| Compound | Symmetry | System | Theory | Result | measured |
|---|---|---|---|---|---|
| NaCaB5O6(OH)6·5H2O | P-1 | - | GGA-PBE | unit-cell edge length a 6.712 angstrom; lattice constant b 8.892 angstrom; cell length c 12.968 angstrom; lattice angle α 104.90 deg; β 90.23 deg; γ 109.50 deg | - |
| orthorhombic VAgCs2S4 | Fddd | geometry: r2SCAN-rVV10 | HSE06 with spin-orbit coupling | calculated minimum direct energy gap 2.59 eV | - |
| orthorhombic CaZrO3 | Pnma | - | r2SCANh | C33 276 GPa; C44 86.9 GPa; C66 98.9 GPa | - |
| monoclinic AlCaSiN3 | Cc | - | B3LYP | unit-cell edge length a 9.882 angstrom; lattice constant b 5.674 angstrom; cell length c 5.063 angstrom; β 90.07 deg | - |
| cubic Ba | Im-3m | - | vdW-DF-cx | bulk modulus B_0 9 GPa | bulk modulus 10.5 GPa (isothermal) |
| cubic Laves phase Al2Lu | - | - | BEEF-vdW | E_form -0.48 eV/atom | - |
| monoclinic Al4W | Cm | - | HSE | average volume per atom 15.9 Å^3/atom | - |
| PtAs2 | Pa-3 | - | HSE | bulk modulus B_0 161 GPa | bulk modulus 224 GPa (cubic pyrite, powder, synchrotron X-ray diffraction in diamond anvil cell) |
| monoclinic LuCd4O10B3 | Cm | - | r²SCAN | E_form -2.23 eV/atom | - |
| cubic CaB6 | Pm-3m | - | BEEF-vdW | isotropic shear modulus 84.7 GPa; orientation-averaged Young's modulus 213 GPa; orientation-averaged Poisson's ratio 0.260; C11 430 GPa; C12 7.3 GPa; C13 7.3 GPa | Young's modulus 452 GPa (CaB6 type) |
| LiZnP | F-43m | - | vdW-DF3-opt2 | average volume per atom 15.5 Å^3/atom | volume 16.08 Å³/atom (diffraction) |
| monoclinic Li6Rb5B11O22 | C2 | - | GGA-PBEsol | calculated band-gap energy 4.41 eV | - |